Task: estimate the HSE06 hybrid DFT result for MgO₄Se (space group Cmcm).
Answer: calculated Eg 5.36 eV

Task: estimate the HSE06 hybrid DFT result for AuKTe (space group Cmcm).
Answer: calculated Eg 2.54 eV

Task: estimate the vdW-DF-cx result for α-ZrNCl (space group Pmmn).
Answer: calculated Eg 1.81 eV
As measured, ZrNCl (R-3m) has a band gap of 3.0 eV.

Q: What does HSE06 hybrid DFT give for BaO₃Zr (space group Imma)?
A: The calculated Eg is 4.70 eV.
Experiment gives BaO3Zr (cubic perovskite, Pm-3m) a band gap of 5.3 eV.

Task: estimate the HSE06 hybrid DFT result for KBa2SnS4Cl (space group I4/mcm).
Answer: calculated Eg 3.48 eV
Measurements on KBa2SnS4Cl (phase not stated) find a band gap of 2.3 eV.

Q: What does r2SCAN meta-GGA give for LiIrSe2 (space group P-3m1)?
A: The calculated Eg is 1.05 eV.

Q: What does DD-RSH-CAM with spin-orbit coupling give for CsLaTe2 (space group R-3m)?
A: The calculated Eg is 2.30 eV.

Task: estimate the r2SCAN meta-GGA result for BrNa₃S (space group Pm3̄m).
Answer: calculated Eg 3.11 eV

Task: estimate the HSE06 hybrid DFT result for Na₃S₄Ta (space group P4̄2₁c).
Answer: calculated Eg 3.15 eV

Task: estimate the r2SCAN+D4 result for NbTe4I (space group C2/c).
Answer: calculated Eg 0.52 eV

Task: estimate the r2SCAN+rVV10 result for BrI₃Tl₂ (space group P4/mmm).
Answer: calculated Eg 1.64 eV

Task: estimate the HSE06 hybrid DFT result for CuPbS₃Sc (space group Cmcm).
Answer: calculated Eg 2.05 eV

Q: What does r2SCAN+rVV10 give for HgTaS2 (space group R-3m)?
A: The calculated Eg is 0.00 eV.

Task: estimate the DD-r2SCANH with spin-orbit coupling result for Cs₂NiSb₂ (space group Cmcm).
Answer: calculated Eg 1.35 eV

Task: estimate the HSE06 hybrid DFT result for HSeY (space group P6̄m2).
Answer: calculated Eg 2.28 eV

Task: estimate the HSE06 hybrid DFT result for LiC2O2 (space group C2/m).
Answer: calculated Eg 3.70 eV

Task: estimate the r2SCAN meta-GGA result for AgLaO₇Ta₂ (space group I4̄m2).
Answer: calculated Eg 1.88 eV

Task: estimate the DD-r2SCANH with spin-orbit coupling result for NaO₃Ta (space group R3c).
Answer: calculated Eg 5.09 eV
When NaO3Ta (Pnma) is measured, the band gap is 3.91 eV.

Q: What does DFT (PBEsol) give for Br₃LiSn (space group R3c)?
A: The calculated Eg is 2.67 eV.

Task: estimate the r2SCAN meta-GGA result for Bi2Al4O9 (space group Pbam).
Answer: calculated Eg 3.31 eV

Task: estimate the r2SCAN+rVV10 result for AuClSe₂ (space group Cmcm).
Answer: calculated Eg 0.00 eV

Task: estimate the r2SCAN+rVV10 result for Mo₂O₁₁V₂ (space group C2).
Answer: calculated Eg 1.51 eV

Task: estimate the HSE06 hybrid DFT result for CsGaO₂ (space group C2/c).
Answer: calculated Eg 4.70 eV

Task: estimate the DD-r2SCANH with spin-orbit coupling result for FMoO₄Rb₃ (space group R3m).
Answer: calculated Eg 8.69 eV